DFT results

At the r2SCAN+U+rVV10 and HSE06 level, ZnCr2F12 [P-1, #2] shows an electronic permittivity of 2.77, an ionic permittivity of 3.70, a refractive index of 1.66, a birefringence of 0.031, a reflectance below the gap of 0.062 and an electronic polarisability of 15.6 Å³ per formula unit. At the DFT (r2SCAN) level, Li2Sm2Ge3 [Cmcm, #63] shows a resistivity at 300 K (a) of 51 μΩ cm, a resistivity at 300 K (b) of 140 μΩ cm and a resistivity at 300 K (c) of 55 μΩ cm. According to DFT (r2SCAN), MgP6N12H4 [Cmce, #64] has a rms displacement along one axis at 0 K (Mg) of 0.055 Å, a rms displacement along one axis at 0 K (P) of 0.038 Å, a rms displacement along one axis at 0 K (N) of 0.052 Å and a rms displacement along one axis at 0 K (H) of 0.136 Å. At the DFT (r2SCAN) level, BaSr2Ca2F10 [I4/mmm, #139] shows a mean on site force constant (Ba) of 144 N/m, a mean on site force constant (Sr) of 142 N/m, a mean on site force constant (Ca) of 108 N/m and a mean on site force constant (F) of 75 N/m. In experiments on La3Ni2B2N3 (I4/mmm), the volume is 14.30 Å³/atom (diffraction). At the DFT (r2SCAN) level, La3Ni2B2N3 [I4/mmm, #139] shows a volume of 14.1 Å³/atom. According to r2SCAN+rVV10, Ca3SnTe4 [P4/mmm, #123] has a rms displacement at 298 K (Ca, c) of 0.110 Å, a rms displacement at 298 K (Ca, perpendicular to c) of 0.109 Å, a rms displacement at 298 K (Sn, c) of 0.128 Å, a rms displacement at 298 K (Sn, perpendicular to c) of 0.134 Å, a rms displacement at 298 K (Te, c) of 0.101 Å and a rms displacement at 298 K (Te, perpendicular to c) of 0.102 Å. At the DFT (r2SCAN) level, BaSi6N8 [Imm2, #44] (300 K) shows a lattice thermal conductivity of 22 W/(m K), an isotopically pure lattice thermal conductivity of 23 W/(m K), a lattice thermal conductivity in 100 nm grains of 12 W/(m K), a lattice thermal diffusivity of 11 mm²/s, an isochoric heat capacity of 2.01 MJ/(m³ K) and a heat capacity weighted anharmonic linewidth percent of frequency of 0.49. At the r2SCAN with spin–orbit coupling level, electrons in Li2AlO(BO3) [P21/c] shows a Seebeck coefficient at 600 K (doping 1e+18 per cm³) of -512 μV/K, a Seebeck coefficient at 600 K (doping 1e+19 per cm³) of -316 μV/K and a Seebeck coefficient at 600 K (doping 1e+20 per cm³) of -138 μV/K. At the HSE06 with spin–orbit coupling level, holes in Sb2O2(SO4) [P21212, #18] shows a Seebeck coefficient at 900 K (doping 1e+18 per cm³) of 787 μV/K, a Seebeck coefficient at 900 K (doping 1e+19 per cm³) of 589 μV/K, a Seebeck coefficient at 900 K (doping 1e+20 per cm³) of 390 μV/K and a Seebeck coefficient at 900 K (doping 1e+21 per cm³) of 189 μV/K. At the DFT (r2SCAN) level, Sc2MgRh4Ga [P4/mmm, #123] shows a plasma energy of 4.4 eV, a root mean square Fermi speed of 0.61 ×10⁶ m/s, a coupling weighted logarithmic mean phonon energy of 18 meV, a coupling weighted root mean square phonon energy of 22 meV, a lambda times mean square phonon energy of 62 meV² and a phonon energy below which half of lambda lies of 18 meV. At the DFT (r2SCAN) level, MgScInS4 [Imma, #74] shows a highest phonon frequency of 404 cm-1, a highest longitudinal phonon frequency at gamma of 404 cm-1, a mean phonon frequency of 216 cm-1, a Debye temperature of the mean phonon frequency of 415 K, a widest phonon gap of 0 cm-1 and a zero point energy of 40.2 meV/atom. At the DFT (r2SCAN) level, LiGdP4O12 [C2/c, #15] (300 K) shows a frequency below which heat is carried in 100 nm grains (50%) of 62 cm-1 and a frequency below which heat is carried in 100 nm grains (90%) of 328 cm-1. At the DFT (r2SCAN) level, SrNb2V2O11 [Cm, #8] (remark: signs depend on the cell's orientation) shows a second-harmonic coefficient (d11) of 3.62 pm/V, a second-harmonic coefficient (d13) of -1.57 pm/V, a second-harmonic coefficient (d12) of 1.08 pm/V, a second-harmonic coefficient (d32) of -0.97 pm/V, a second-harmonic coefficient (d31) of 0.75 pm/V and a second-harmonic coefficient (d33) of -0.22 pm/V. At the HSE06 with spin–orbit coupling level, holes in ordered Mg0.5Cd0.5S [P-4m2, #115] shows a Seebeck coefficient at 900 K (doping 1e+18 per cm³) of 784 μV/K, a Seebeck coefficient at 900 K (doping 1e+19 per cm³) of 586 μV/K, a Seebeck coefficient at 900 K (doping 1e+20 per cm³) of 390 μV/K and a Seebeck coefficient at 900 K (doping 1e+21 per cm³) of 206 μV/K. According to r2SCAN with spin–orbit coupling, holes in HgCdTeS [R3m, #160] (remark: The undoped crystal's own electrons and holes change the coefficient by 10 μV/K or more up to 10¹⁹ per cm³ at 300 K, up to 10¹⁹ at 600 K and up to 10²⁰ at 900 K, and the second set's often at heavier doping and lower temperature too. Those values, of which some even have their sign reversed, hang on the gap, and on giving electrons and holes the same relaxation time. r2SCAN can close a real gap. HSE06 gives these bands a gap of 0.04 eV) has a Seebeck coefficient at 600 K (doping 1e+18 per cm³) of 2 μV/K, a Seebeck coefficient at 600 K (doping 1e+19 per cm³) of 64 μV/K, a Seebeck coefficient at 600 K (doping 1e+20 per cm³) of 114 μV/K and a Seebeck coefficient at 600 K (doping 1e+21 per cm³) of 46 μV/K. At the HSE06 with spin–orbit coupling level, holes in AgCuGa2O4 [P-6m2, #187] shows a highest power factor over relaxation time (300 K) of 25 ×10¹⁰ W/(m K² s), a highest power factor over relaxation time (600 K) of 49 ×10¹⁰ W/(m K² s) and a highest power factor over relaxation time (900 K) of 62 ×10¹⁰ W/(m K² s).